First-principles data

At the PET-MAD, harmonic (on a structure that the potential relaxed and DFT didn't) level, SrCO3 (strontium carbonate) [Ama2] shows a lowest zone-center optical phonon frequency (MLIP, imaginary shown as negative) of 59 1/cm, a ML-potential frequency of the top Gamma-point phonon excluding the LO shift of 1515 1/cm, a minimum phonon frequency over cell-doubling q-points with a machine-learned interatomic potential (negative values denote imaginary frequencies) of -57 1/cm, a largest imaginary phonon frequency from a machine-learning potential (given as negative, 0 if none) of -57 1/cm and a phonon ω_max (MLIP) of 1548 1/cm. When SrCO3 (Pnma) is measured, the highest zone-centre phonon is 1546 cm⁻¹ (298 K, Raman spectroscopy).
According to a learned potential, harmonic, on a structure that the potential relaxed and DFT didn't, Bi1 Cs2 Li1 O4 [Cmc21] has a lowest zone-center optical phonon frequency (MLIP, imaginary shown as negative) of 40 1/cm, a ML-potential frequency of the top Gamma-point phonon excluding the LO shift of 692 1/cm, a minimum phonon frequency over cell-doubling q-points with a machine-learned interatomic potential (negative values denote imaginary frequencies) of 24 1/cm, a largest imaginary phonon frequency from a machine-learning potential (given as negative, 0 if none) of 0 1/cm, a phonon ω_max (MLIP) of 693 1/cm and a ⟨ωph⟩ (ML potential) of 250 1/cm.
According to a learned potential, harmonic, on a structure that the potential relaxed and DFT didn't, In2 Na1 [Imma] has a lowest zone-center optical phonon frequency (MLIP, imaginary shown as negative) of 47 1/cm, a ML-potential frequency of the top Gamma-point phonon excluding the LO shift of 155 1/cm, a minimum phonon frequency over cell-doubling q-points with a machine-learned interatomic potential (negative values denote imaginary frequencies) of 25 1/cm, a largest imaginary phonon frequency from a machine-learning potential (given as negative, 0 if none) of 0 1/cm, a phonon ω_max (MLIP) of 170 1/cm and a ⟨ωph⟩ (ML potential) of 101 1/cm.
At the a learned potential, harmonic, on a structure that the potential relaxed and DFT didn't level, B3 Ca4 Li1 O9 [P1] shows a lowest zone-center optical phonon frequency (MLIP, imaginary shown as negative) of 109 1/cm, a ML-potential frequency of the top Gamma-point phonon excluding the LO shift of 1322 1/cm, a minimum phonon frequency over cell-doubling q-points with a machine-learned interatomic potential (negative values denote imaginary frequencies) of 58 1/cm, a largest imaginary phonon frequency from a machine-learning potential (given as negative, 0 if none) of 0 1/cm, a phonon ω_max (MLIP) of 1415 1/cm and a ⟨ωph⟩ (ML potential) of 483 1/cm.
According to PET-MAD, harmonic (on a structure that the potential relaxed and DFT didn't), Cd7Te6I2 [P-4m2] has a lowest zone-center optical phonon frequency (MLIP, imaginary shown as negative) of 15 1/cm, a ML-potential frequency of the top Gamma-point phonon excluding the LO shift of 164 1/cm, a minimum phonon frequency over cell-doubling q-points with a machine-learned interatomic potential (negative values denote imaginary frequencies) of 7 1/cm, a largest imaginary phonon frequency from a machine-learning potential (given as negative, 0 if none) of 0 1/cm, a phonon ω_max (MLIP) of 164 1/cm and a ⟨ωph⟩ (ML potential) of 93 1/cm.
At the a learned potential, harmonic, on a structure that the potential relaxed and DFT didn't level, Ag1 O3 Pd3 [Pmm2] shows a lowest zone-center optical phonon frequency (MLIP, imaginary shown as negative) of 41 1/cm, a ML-potential frequency of the top Gamma-point phonon excluding the LO shift of 657 1/cm, a minimum phonon frequency over cell-doubling q-points with a machine-learned interatomic potential (negative values denote imaginary frequencies) of 22 1/cm, a largest imaginary phonon frequency from a machine-learning potential (given as negative, 0 if none) of 0 1/cm, a phonon ω_max (MLIP) of 657 1/cm and a ⟨ωph⟩ (ML potential) of 308 1/cm.
According to a learned potential, harmonic, on a structure that the potential relaxed and DFT didn't, RbClO4 (rubidium perchlorate) [I41/amd] has a lowest zone-center optical phonon frequency (MLIP, imaginary shown as negative) of -40 1/cm, a ML-potential frequency of the top Gamma-point phonon excluding the LO shift of 1167 1/cm, a minimum phonon frequency over cell-doubling q-points with a machine-learned interatomic potential (negative values denote imaginary frequencies) of -42 1/cm, a largest imaginary phonon frequency from a machine-learning potential (given as negative, 0 if none) of -42 1/cm and a phonon ω_max (MLIP) of 1207 1/cm.
According to PET-OMat, harmonic, on a structure that the potential relaxed and DFT didn't, H6 Ir1 Na2 Ni1 [Fm-3m] (element: H) has a lowest zone-center optical phonon frequency (MLIP, imaginary shown as negative) of 200 1/cm, a ML-potential frequency of the top Gamma-point phonon excluding the LO shift of 1728 1/cm, a minimum phonon frequency over cell-doubling q-points with a machine-learned interatomic potential (negative values denote imaginary frequencies) of 90 1/cm, a largest imaginary phonon frequency from a machine-learning potential (given as negative, 0 if none) of 0 1/cm, a phonon ω_max (MLIP) of 1728 1/cm and a ⟨ωph⟩ (ML potential) of 642 1/cm.
According to a learned potential, harmonic, on a structure that the potential relaxed and DFT didn't, B1 C1 Y1 [C2/m] has a lowest zone-center optical phonon frequency (MLIP, imaginary shown as negative) of 130 1/cm, a ML-potential frequency of the top Gamma-point phonon excluding the LO shift of 1441 1/cm, a minimum phonon frequency over cell-doubling q-points with a machine-learned interatomic potential (negative values denote imaginary frequencies) of 34 1/cm, a largest imaginary phonon frequency from a machine-learning potential (given as negative, 0 if none) of 0 1/cm, a phonon ω_max (MLIP) of 1441 1/cm and a ⟨ωph⟩ (ML potential) of 450 1/cm.
According to a learned potential, harmonic, on a structure that the potential relaxed and DFT didn't, CaAl2Si2O8 (CAS2) [P-4n2] (element: Ca) has a lowest zone-center optical phonon frequency (MLIP, imaginary shown as negative) of -84 1/cm, a ML-potential frequency of the top Gamma-point phonon excluding the LO shift of 1095 1/cm, a minimum phonon frequency over cell-doubling q-points with a machine-learned interatomic potential (negative values denote imaginary frequencies) of -70 1/cm, a largest imaginary phonon frequency from a machine-learning potential (given as negative, 0 if none) of -84 1/cm and a phonon ω_max (MLIP) of 1125 1/cm.
According to a learned potential, harmonic, on a structure that the potential relaxed and DFT didn't, H3 Re1 Ti1 [P4/nmm] (element: H) has a lowest zone-center optical phonon frequency (MLIP, imaginary shown as negative) of 101 1/cm, a ML-potential frequency of the top Gamma-point phonon excluding the LO shift of 1404 1/cm, a minimum phonon frequency over cell-doubling q-points with a machine-learned interatomic potential (negative values denote imaginary frequencies) of 38 1/cm, a largest imaginary phonon frequency from a machine-learning potential (given as negative, 0 if none) of 0 1/cm, a phonon ω_max (MLIP) of 1440 1/cm and a ⟨ωph⟩ (ML potential) of 848 1/cm.
According to a learned potential, harmonic, on a structure that the potential relaxed and DFT didn't, Pb1 Sc2 Se4 [Cmcm] has a lowest zone-center optical phonon frequency (MLIP, imaginary shown as negative) of -34 1/cm, a ML-potential frequency of the top Gamma-point phonon excluding the LO shift of 293 1/cm, a minimum phonon frequency over cell-doubling q-points with a machine-learned interatomic potential (negative values denote imaginary frequencies) of -30 1/cm, a largest imaginary phonon frequency from a machine-learning potential (given as negative, 0 if none) of -34 1/cm and a phonon ω_max (MLIP) of 310 1/cm.
According to a learned potential, harmonic, on a structure that the potential relaxed and DFT didn't, ZrB12 (zirconium dodecaboride) [Fm-3m] (element: Zr) has a lowest zone-center optical phonon frequency (MLIP, imaginary shown as negative) of 179 1/cm, a ML-potential frequency of the top Gamma-point phonon excluding the LO shift of 1127 1/cm, a minimum phonon frequency over cell-doubling q-points with a machine-learned interatomic potential (negative values denote imaginary frequencies) of 95 1/cm, a largest imaginary phonon frequency from a machine-learning potential (given as negative, 0 if none) of 0 1/cm, a phonon ω_max (MLIP) of 1127 1/cm and a ⟨ωph⟩ (ML potential) of 644 1/cm. In the lab, it shows a highest zone-centre phonon of 1090 cm⁻¹ (single crystal, polarised Raman scattering).
At the a learned potential, harmonic, on a structure that the potential relaxed and DFT didn't level, Ge1 S3 Sn1 [Ima2] shows a lowest zone-center optical phonon frequency (MLIP, imaginary shown as negative) of 42 1/cm, a ML-potential frequency of the top Gamma-point phonon excluding the LO shift of 426 1/cm, a minimum phonon frequency over cell-doubling q-points with a machine-learned interatomic potential (negative values denote imaginary frequencies) of -30 1/cm, a largest imaginary phonon frequency from a machine-learning potential (given as negative, 0 if none) of -30 1/cm and a phonon ω_max (MLIP) of 455 1/cm. As measured, Ge1 S3 Sn1 (P21/c) has a highest zone-centre phonon of 432 cm⁻¹ (single crystal, 4.2 K, unpolarised Raman scattering).
At the a learned potential, harmonic, on a structure that the potential relaxed and DFT didn't level, Ca1 Ge1 Mg4 Sn2 [P4/mmm] (element: Ca) shows a lowest zone-center optical phonon frequency (MLIP, imaginary shown as negative) of 28 1/cm, a ML-potential frequency of the top Gamma-point phonon excluding the LO shift of 280 1/cm, a minimum phonon frequency over cell-doubling q-points with a machine-learned interatomic potential (negative values denote imaginary frequencies) of -10 1/cm, a largest imaginary phonon frequency from a machine-learning potential (given as negative, 0 if none) of -10 1/cm and a phonon ω_max (MLIP) of 291 1/cm.
According to a learned potential, harmonic, on a structure that the potential relaxed and DFT didn't, Ta3Ru4SnAs2 [P3m1] (element: Sn) has a lowest zone-center optical phonon frequency (MLIP, imaginary shown as negative) of 64 1/cm, a ML-potential frequency of the top Gamma-point phonon excluding the LO shift of 266 1/cm, a minimum phonon frequency over cell-doubling q-points with a machine-learned interatomic potential (negative values denote imaginary frequencies) of 30 1/cm, a largest imaginary phonon frequency from a machine-learning potential (given as negative, 0 if none) of 0 1/cm, a phonon ω_max (MLIP) of 272 1/cm and a ⟨ωph⟩ (ML potential) of 162 1/cm.
According to PET-MAD, harmonic, on a structure that the potential relaxed and DFT didn't, ThB2P2O10 [Pc] has a lowest zone-center optical phonon frequency (MLIP, imaginary shown as negative) of 61 1/cm, a ML-potential frequency of the top Gamma-point phonon excluding the LO shift of 1419 1/cm, a minimum phonon frequency over cell-doubling q-points with a machine-learned interatomic potential (negative values denote imaginary frequencies) of 26 1/cm, a largest imaginary phonon frequency from a machine-learning potential (given as negative, 0 if none) of 0 1/cm, a phonon ω_max (MLIP) of 1445 1/cm and a ⟨ωph⟩ (ML potential) of 547 1/cm.
According to PET-MAD, harmonic (on a structure that the potential relaxed and DFT didn't), Ag1 Cu1 I4 Tl2 [I-42m] (element: Cu) has a lowest zone-center optical phonon frequency (MLIP, imaginary shown as negative) of 17 1/cm, a ML-potential frequency of the top Gamma-point phonon excluding the LO shift of 134 1/cm, a minimum phonon frequency over cell-doubling q-points with a machine-learned interatomic potential (negative values denote imaginary frequencies) of 19 1/cm, a largest imaginary phonon frequency from a machine-learning potential (given as negative, 0 if none) of 0 1/cm, a phonon ω_max (MLIP) of 134 1/cm and a ⟨ωph⟩ (ML potential) of 61 1/cm.
At the a learned potential, harmonic, on a structure that the potential relaxed and DFT didn't level, Ag2HgF4 [P43212] shows a lowest zone-center optical phonon frequency (MLIP, imaginary shown as negative) of 6 1/cm, a ML-potential frequency of the top Gamma-point phonon excluding the LO shift of 465 1/cm, a minimum phonon frequency over cell-doubling q-points with a machine-learned interatomic potential (negative values denote imaginary frequencies) of 9 1/cm, a largest imaginary phonon frequency from a machine-learning potential (given as negative, 0 if none) of 0 1/cm, a phonon ω_max (MLIP) of 493 1/cm and a ⟨ωph⟩ (ML potential) of 168 1/cm.
At the a learned potential, harmonic, on a structure that the potential relaxed and DFT didn't level, Ir3 Sc2 Zr5 [P4/mbm] (element: Sc) shows a lowest zone-center optical phonon frequency (MLIP, imaginary shown as negative) of 35 1/cm, a ML-potential frequency of the top Gamma-point phonon excluding the LO shift of 237 1/cm, a minimum phonon frequency over cell-doubling q-points with a machine-learned interatomic potential (negative values denote imaginary frequencies) of 25 1/cm, a largest imaginary phonon frequency from a machine-learning potential (given as negative, 0 if none) of 0 1/cm, a phonon ω_max (MLIP) of 244 1/cm and a ⟨ωph⟩ (ML potential) of 143 1/cm.
According to a learned potential, harmonic, on a structure that the potential relaxed and DFT didn't, SrNiN [P42/mmc] has a lowest zone-center optical phonon frequency (MLIP, imaginary shown as negative) of 106 1/cm, a ML-potential frequency of the top Gamma-point phonon excluding the LO shift of 760 1/cm, a minimum phonon frequency over cell-doubling q-points with a machine-learned interatomic potential (negative values denote imaginary frequencies) of 50 1/cm, a largest imaginary phonon frequency from a machine-learning potential (given as negative, 0 if none) of 0 1/cm, a phonon ω_max (MLIP) of 764 1/cm and a ⟨ωph⟩ (ML potential) of 283 1/cm.
According to PET-OMAD, harmonic (on a structure that the potential relaxed and DFT didn't), Na2 Tl1 [P-3m1] has a lowest zone-center optical phonon frequency (MLIP, imaginary shown as negative) of 54 1/cm, a ML-potential frequency of the top Gamma-point phonon excluding the LO shift of 157 1/cm, a minimum phonon frequency over cell-doubling q-points with a machine-learned interatomic potential (negative values denote imaginary frequencies) of 18 1/cm, a largest imaginary phonon frequency from a machine-learning potential (given as negative, 0 if none) of 0 1/cm, a phonon ω_max (MLIP) of 178 1/cm and a ⟨ωph⟩ (ML potential) of 93 1/cm.
At the PET-MAD, harmonic (on a structure that the potential relaxed and DFT didn't) level, Ba1 Pb2 Ra1 [Amm2] shows a lowest zone-center optical phonon frequency (MLIP, imaginary shown as negative) of 43 1/cm, a ML-potential frequency of the top Gamma-point phonon excluding the LO shift of 101 1/cm, a minimum phonon frequency over cell-doubling q-points with a machine-learned interatomic potential (negative values denote imaginary frequencies) of 17 1/cm, a largest imaginary phonon frequency from a machine-learning potential (given as negative, 0 if none) of 0 1/cm, a phonon ω_max (MLIP) of 101 1/cm and a ⟨ωph⟩ (ML potential) of 61 1/cm.
At the a learned potential, harmonic, on a structure that the potential relaxed and DFT didn't level, BaNb2Si3O12 [P213] shows a lowest zone-center optical phonon frequency (MLIP, imaginary shown as negative) of -4 1/cm, a ML-potential frequency of the top Gamma-point phonon excluding the LO shift of 1169 1/cm, a minimum phonon frequency over cell-doubling q-points with a machine-learned interatomic potential (negative values denote imaginary frequencies) of -28 1/cm, a largest imaginary phonon frequency from a machine-learning potential (given as negative, 0 if none) of -28 1/cm and a phonon ω_max (MLIP) of 1172 1/cm.
According to a learned potential, harmonic, on a structure that the potential relaxed and DFT didn't, Fe1 Gd1 H4 [Cmcm] (element: H) has a lowest zone-center optical phonon frequency (MLIP, imaginary shown as negative) of -301 1/cm, a ML-potential frequency of the top Gamma-point phonon excluding the LO shift of 2089 1/cm, a minimum phonon frequency over cell-doubling q-points with a machine-learned interatomic potential (negative values denote imaginary frequencies) of -291 1/cm, a largest imaginary phonon frequency from a machine-learning potential (given as negative, 0 if none) of -301 1/cm and a phonon ω_max (MLIP) of 2089 1/cm.
According to PET-MAD, harmonic (on a structure that the potential relaxed and DFT didn't), H2 Ta1 W1 [Pmna] (element: H) has a lowest zone-center optical phonon frequency (MLIP, imaginary shown as negative) of 71 1/cm, a ML-potential frequency of the top Gamma-point phonon excluding the LO shift of 1626 1/cm, a minimum phonon frequency over cell-doubling q-points with a machine-learned interatomic potential (negative values denote imaginary frequencies) of -22 1/cm, a largest imaginary phonon frequency from a machine-learning potential (given as negative, 0 if none) of -22 1/cm and a phonon ω_max (MLIP) of 1707 1/cm.
At the PET-OMAD, harmonic (on a structure that the potential relaxed and DFT didn't) level, Be1 Ge1 Mo1 [Cmcm] (element: Ge) shows a lowest zone-center optical phonon frequency (MLIP, imaginary shown as negative) of 142 1/cm, a ML-potential frequency of the top Gamma-point phonon excluding the LO shift of 821 1/cm, a minimum phonon frequency over cell-doubling q-points with a machine-learned interatomic potential (negative values denote imaginary frequencies) of 85 1/cm, a largest imaginary phonon frequency from a machine-learning potential (given as negative, 0 if none) of 0 1/cm, a phonon ω_max (MLIP) of 828 1/cm and a ⟨ωph⟩ (ML potential) of 316 1/cm.
At the a learned potential, harmonic, on a structure that the potential relaxed and DFT didn't level, Ba1 Pt1 Sb1 [P63/mmc] (element: Sb) shows a lowest zone-center optical phonon frequency (MLIP, imaginary shown as negative) of 48 1/cm, a ML-potential frequency of the top Gamma-point phonon excluding the LO shift of 186 1/cm, a minimum phonon frequency over cell-doubling q-points with a machine-learned interatomic potential (negative values denote imaginary frequencies) of 30 1/cm, a largest imaginary phonon frequency from a machine-learning potential (given as negative, 0 if none) of 0 1/cm, a phonon ω_max (MLIP) of 189 1/cm and a ⟨ωph⟩ (ML potential) of 96 1/cm.
At the a learned potential, harmonic, on a structure that the potential relaxed and DFT didn't level, LiH3SeO5 [P1] shows a lowest zone-center optical phonon frequency (MLIP, imaginary shown as negative) of 62 1/cm, a ML-potential frequency of the top Gamma-point phonon excluding the LO shift of 2956 1/cm, a minimum phonon frequency over cell-doubling q-points with a machine-learned interatomic potential (negative values denote imaginary frequencies) of -28 1/cm, a largest imaginary phonon frequency from a machine-learning potential (given as negative, 0 if none) of -28 1/cm and a phonon ω_max (MLIP) of 2976 1/cm.
According to PET-OMAD, harmonic, on a structure that the potential relaxed and DFT didn't, Ca3Cu2N3 [I4/mmm] has a lowest zone-center optical phonon frequency (MLIP, imaginary shown as negative) of 85 1/cm, a ML-potential frequency of the top Gamma-point phonon excluding the LO shift of 768 1/cm, a minimum phonon frequency over cell-doubling q-points with a machine-learned interatomic potential (negative values denote imaginary frequencies) of 44 1/cm, a largest imaginary phonon frequency from a machine-learning potential (given as negative, 0 if none) of 0 1/cm, a phonon ω_max (MLIP) of 770 1/cm and a ⟨ωph⟩ (ML potential) of 280 1/cm.
According to a learned potential, harmonic, on a structure that the potential relaxed and DFT didn't, TiAl3-type Pd3Tl has a lowest zone-center optical phonon frequency (MLIP, imaginary shown as negative) of 122 1/cm, a ML-potential frequency of the top Gamma-point phonon excluding the LO shift of 200 1/cm, a minimum phonon frequency over cell-doubling q-points with a machine-learned interatomic potential (negative values denote imaginary frequencies) of 56 1/cm, a largest imaginary phonon frequency from a machine-learning potential (given as negative, 0 if none) of 0 1/cm, a phonon ω_max (MLIP) of 203 1/cm and a ⟨ωph⟩ (ML potential) of 126 1/cm.
At the a learned potential, harmonic, on a structure that the potential relaxed and DFT didn't level, Co3 Sb4 Ta3 [I-43d] (element: Sb) shows a lowest zone-center optical phonon frequency (MLIP, imaginary shown as negative) of 65 1/cm, a ML-potential frequency of the top Gamma-point phonon excluding the LO shift of 333 1/cm, a minimum phonon frequency over cell-doubling q-points with a machine-learned interatomic potential (negative values denote imaginary frequencies) of 47 1/cm, a largest imaginary phonon frequency from a machine-learning potential (given as negative, 0 if none) of 0 1/cm, a phonon ω_max (MLIP) of 335 1/cm and a ⟨ωph⟩ (ML potential) of 162 1/cm.